Na2PbMnBr6 (R3) by r2SCAN+U+rVV10 => maximum spin moment within an atomic sphere 4.56 μ_B
KCuBr2F (P2_1/m) by r2SCAN+U+rVV10 => maximum spin moment within an atomic sphere 0.61 μ_B
Nb3Mn8Al (Cm) by DFT (r2SCAN) => maximum spin moment within an atomic sphere 2.88 μ_B
KCuFeBr5 (P1) by r2SCAN+U+rVV10 => maximum spin moment within an atomic sphere 3.63 μ_B, ΔE (lowest non-altermagnetic order minus lowest altermagnetic order) -12 meV per magnetic atom
Ruddlesden–Popper gadolinium titanium oxysulfide by DFT (r2SCAN) => maximum spin moment within an atomic sphere 6.91 μ_B
BaMn(PO4)F2 (P2_1/c) by r2SCAN+U => maximum spin moment within an atomic sphere 3.33 μ_B, ΔE (lowest non-altermagnetic order minus lowest altermagnetic order) -1.7 meV per magnetic atom
BaLa2MnS5 (I4/mcm) by DFT (r2SCAN) => maximum spin moment within an atomic sphere 3.99 μ_B; vs measured: ordered moment 4.21 μB (for Mn, at 7 K, by neutron diffraction, on a powder)
La3Co4Ni2 (C2/m) by DFT (r2SCAN) => maximum spin moment within an atomic sphere 1.74 μ_B
VW4O12 (Fmmm) by r2SCAN+U => maximum spin moment within an atomic sphere 1.83 μ_B
CrMn2Si6 (C222) by DFT (r2SCAN) => maximum spin moment within an atomic sphere 1.47 μ_B
BaCoNiGe2 (I-4m2) by DFT (r2SCAN) => maximum spin moment within an atomic sphere 1.42 μ_B
Sc3Fe2Si3 (Cmcm) by DFT (r2SCAN) => maximum spin moment within an atomic sphere 1.81 μ_B, ΔE (lowest non-altermagnetic order minus lowest altermagnetic order) -33 meV per magnetic atom
Sr2MnAs2 (Cmc2_1) by r2SCAN+rVV10 => maximum spin moment within an atomic sphere 4.14 μ_B, ΔE (lowest non-altermagnetic order minus lowest altermagnetic order) -36 meV per magnetic atom
Zr8Co2RhCu (C222) by DFT (r2SCAN) => maximum spin moment within an atomic sphere 1.11 μ_B
CrRh5Al4 (P4/mmm) by DFT (r2SCAN) => maximum spin moment within an atomic sphere 3.14 μ_B
NiSO4 (nickel(II) sulfate) (Pnma) by r2SCAN+U => maximum spin moment within an atomic sphere 1.72 μ_B, mean spin-splitting energy over the uppermost 1 eV of the occupied bands 0.026 eV, average spin splitting in the lowest 1 eV of unoccupied states 0.004 eV, ΔE (lowest non-altermagnetic order minus lowest altermagnetic order) 1.1 meV per magnetic atom; vs measured: NiSO4 (orthorhombic, Cmcm): ordered moment 2.1 μB (for Ni, 4.2 K)
Ag3NiSb3S8 (R-3m) by DFT (r2SCAN) => maximum spin moment within an atomic sphere 1.45 μ_B
Gd2Te3 (gadolinium(III) telluride) (Pnma) by r2SCAN+rVV10 => maximum spin moment within an atomic sphere 7.07 μ_B, ΔE (lowest non-altermagnetic order minus lowest altermagnetic order) -1.1 meV per magnetic atom
Cs4KLiFe2F12 (R-3m) by r2SCAN+U => maximum spin moment within an atomic sphere 4.06 μ_B
YMo2Fe2 (I4/mmm) by DFT (r2SCAN) => maximum spin moment within an atomic sphere 1.20 μ_B
RbFe2Br6 (C2) by r2SCAN+U+rVV10 => maximum spin moment within an atomic sphere 3.86 μ_B, ΔE (lowest non-altermagnetic order minus lowest altermagnetic order) -1.3 meV per magnetic atom
NaTlCu2F8 (I422) by r2SCAN+U => maximum spin moment within an atomic sphere 0.79 μ_B, ΔE (lowest non-altermagnetic order minus lowest altermagnetic order) -1.5 meV per magnetic atom
SrIrSbO6 (P-31c) by DFT (r2SCAN) => maximum spin moment within an atomic sphere 0.85 μ_B
KVOF3 (C2/m) by r2SCAN+U => maximum spin moment within an atomic sphere 0.73 μ_B, mean spin-splitting energy over the uppermost 1 eV of the occupied bands 0.002 eV, average spin splitting in the lowest 1 eV of unoccupied states 0.005 eV, ΔE (lowest non-altermagnetic order minus lowest altermagnetic order) 0.0 meV per magnetic atom
Cs2MoBr5Cl (Fmm2) by r2SCAN+U+rVV10 => maximum spin moment within an atomic sphere 1.47 μ_B
Mn3GeC (Cmcm) by DFT (r2SCAN) => maximum spin moment within an atomic sphere 2.78 μ_B, ΔE (lowest non-altermagnetic order minus lowest altermagnetic order) -71 meV per magnetic atom
CdNiSnO4 (Imma) by r2SCAN+U => maximum spin moment within an atomic sphere 1.70 μ_B, ΔE (lowest non-altermagnetic order minus lowest altermagnetic order) -8.1 meV per magnetic atom
Ag3FeV2O8 (C2/c) by r2SCAN+U => maximum spin moment within an atomic sphere 4.00 μ_B, ΔE (lowest non-altermagnetic order minus lowest altermagnetic order) -2.8 meV per magnetic atom
GdMnGe2O7 (Cmme) by r2SCAN+U => maximum spin moment within an atomic sphere 6.89 μ_B, mean spin-splitting energy over the uppermost 1 eV of the occupied bands 0.031 eV, average spin splitting in the lowest 1 eV of unoccupied states 0.017 eV
NpSe2I2 (C2/m) by r2SCAN+rVV10 => maximum spin moment within an atomic sphere 3.19 μ_B
AuAlCr4S8 (F-43m) by DFT (r2SCAN) => maximum spin moment within an atomic sphere 2.74 μ_B, ΔE (lowest non-altermagnetic order minus lowest altermagnetic order) -46 meV per magnetic atom
BiCrS2 (P2_1/m) by r2SCAN+rVV10 => maximum spin moment within an atomic sphere 2.68 μ_B